When V₆NiSi [Pm3̄] is calculated with SevenNet-l3i5 (machine-learned potential), the softest optical mode frequency at q = 0 (negative if unstable) is 156.0 1/cm.

We ran GGA-PBEsol on MgCd₂Sc₆Ga₃ [C2/m] and found that its softest optical mode frequency at q = 0 (negative if unstable) is 40.25 1/cm.

We ran HSEsol on Co₂C [Pbcn] and found that its D(E) averaged from about 0.4 eV below to about 0.4 eV above EF is 0.555 states/eV per atom.

When ordered Sn₀.₅Ge₀.₁₂₅Si₀.₃₇₅ [Cm] (+1.6% biaxial strain parallel to (001)) is calculated with SevenNet-0 (machine-learned potential), the strain energy per atom is 2.499 meV/atom and the avg. in-plane stress (+ = tension) is 0.915 GPa.

When La₆InSn₂ [P6̄2m] is calculated with PET-OMat-S (machine-learned potential), the modulus of rigidity (Hill average) is 11.72 GPa, the E_VRH is 31.84 GPa, the second-order elastic constant C11 is 55.03 GPa, the second-order elastic constant C12 is 33.46 GPa, the second-order elastic constant C13 is 33.50 GPa and the second-order elastic constant C33 is 37.50 GPa.

We ran r²SCAN on CaNiBr₆ [R3̄] and found that its second-order elastic constant C33 is 49.50 GPa, its second-order elastic constant C44 is 14.39 GPa, its Hill-averaged Poisson ratio is 0.322, its S-wave velocity of the polycrystalline material is 1.595 km/s and its Debye characteristic temperature from elastic data is 175.8 K.

When C₉H₆FNO₃Se [P1̄] (lattice parameters set to C₉H₆FNO₃S values) is calculated with HSE12s, the calculated energy band gap is 3.9 eV.

When BaRh2Sn [Pmmn] is calculated with LDA+SOC, the formation energy is -0.4 eV atom⁻¹.

We ran OFR2 on Cu₄Si [I4/m] (uniaxial strain ε = -0.5% along [110]) and found that its calculated energy band gap is 0.0 eV.

We ran r²SCAN on YNiIn [P6̄2m] (+1% biaxial strain parallel to (101̄0)) (remark: doubtful) and found that its strain energy per atom is 1.421 meV/atom.

We ran LDA on U₂W [I4/mmm] and found that its calculated energy band gap is 0.0 eV.

When NbPt₃S₈ [P3̄m1] is calculated with PBEsol+DMFT, the largest screened d-shell local moment in the paramagnetic phase is 0.232 μ_B, the largest instantaneous d-electron local moment is 1.681 μ_B and the quasiparticle mass renormalization is 1.158.

We ran GGA-PBEsol on Al₃PtCu [R3m] (P = 2.5 GPa) and found that its volume is 14 A^3/atom.

When ZnTiO₃ [Pnma] (lattice parameters set to CdTiO₃ values) is calculated with r²SCAN, the hole eff. mass (directional harmonic avg.) is 2.138 m0 and the median optical excitation energy is 5.383 eV.

We ran WC on chalcopyrite MgSiN₂ and found that its conduction-band effective mass is 0.42 m0.

We ran GGA-PBEsol on ZnNbVO6 [Cm] (-1% uniaxial strain along [100]) and found that its volume is 11 A^3/atom.

We ran GGA-PBEsol on TaNb₂Mo₃ [P2/m] (-1.5% biaxial strain parallel to (001)) and found that its D(E) averaged from about 0.2 eV below to about 0.2 eV above EF is 0.615 states/eV per atom, its strain energy per atom is 6.544 meV/atom and its avg. in-plane stress (+ = tension) is -4.050 GPa.

When C₇H₅N [Pc] is calculated with rVV10, the volume is 10 A^3/atom. Experiment gives it a volume of 10.72 Å³/atom (135 K, diffraction).

When Sc₂Al₃SiGe [P1̄] (+1.5% biaxial strain parallel to (001)) is calculated with HSE03, the calculated energy band gap is 0.0 eV.

When BiVO₄ [Cmcm] is calculated with GGA-PBEsol (remark: doubtful: two programs disagree under PBEsol), the optical constant k at λ = 193 nm is 1.981.

When HfFe₂Al [Pm3̄m] is calculated with GGA-PBEsol, the formation energy is -0.4 eV atom⁻¹.

When InAlO₃ [R3c] (-3% biaxial strain parallel to (101̄0)) is calculated with G0W0+BSE, the refractive index at 589 nm including excitonic effects is 1.942.

We ran r²SCAN on Co₂NiAl₅ [I4mm] and found that its calculated energy band gap is 0.0 eV.

We ran SevenNet-l3i5 (machine-learned potential) on Nd₂CuO₄ [I4/mmm] and found that its formation energy is -2.6 eV atom⁻¹.

We ran rVV10 on C5H13Cl3N2Mn [P21] (remark: without LO-TO splitting) and found that its top zone-centre optical mode is 3224 1/cm.

When double perovskite La₂CoPtO₆ (FM) is calculated with r²SCAN, the max. atomic spin moment ms is 2.566 μ_B. Experimentally, La2CoPtO6 (monoclinic double perovskite, P21/c) has an ordered moment of 2.8 μB (for Co, 12 K, neutron powder diffraction).

We ran MACE-MPA-0 (machine-learned potential) on MgNi2O3 [C2/m] and found that its volume is 10 A^3/atom.

When GdTiO₃ [P6₃/mmc] is calculated with GGA-PBEsol, the reflectivity R(λ = 589 nm) is 8.276 %, the refractive index at 589 nm is 1.003, the optical constant k at λ = 589 nm is 0.602, the refractive index at 193 nm is 2.301 and the optical constant k at λ = 193 nm is 1.200.

When Zr₂PdNiCu₂In₂ [P4̄m2] is calculated with LDA (remark: doubtful: it includes the strain energy of another functional's geometry), the formation energy is -0.4 eV atom⁻¹.

We ran LDA on Co₄Ag₃Al [Cm] (spin-restricted) and found that its calculated energy band gap is 0.0 eV.

We ran GLLB-SC on CH₆BF₄N₃ [R3m] (P = 6 GPa) and found that its conduction-band effective mass is 2.29 m0.

We ran GGA-PBEsol on Ca₃Al₃Ge₂NbO₁₄ [P321] (lattice parameters set to Ca₃Al₃Si₂NbO₁₄ values) and found that its second-order elastic constant C33 is 255.9 GPa, its second-order elastic constant C44 is 44.50 GPa, its Hill-averaged Poisson ratio is 0.362, its vL (polycrystal) is 6.491 km/s, its S-wave velocity of the polycrystalline material is 3.017 km/s and its Debye characteristic temperature from elastic data is 444.5 K.